First-principles data

At the SCAN level, 4H-Ge in P6<sub>3</sub>/mmc shows a cell volume per atom of 22.9 Å3/atom. In the lab, Ge (Fd-3m) shows a volume of 22.64 Å³/atom (298 K, diffraction).
According to r2SCAN meta-GGA, Eu2FeH6 in Fm-3m (-0.5% biaxial strain in the (001) plane) has a cell volume per atom of 10.6 Å3/atom.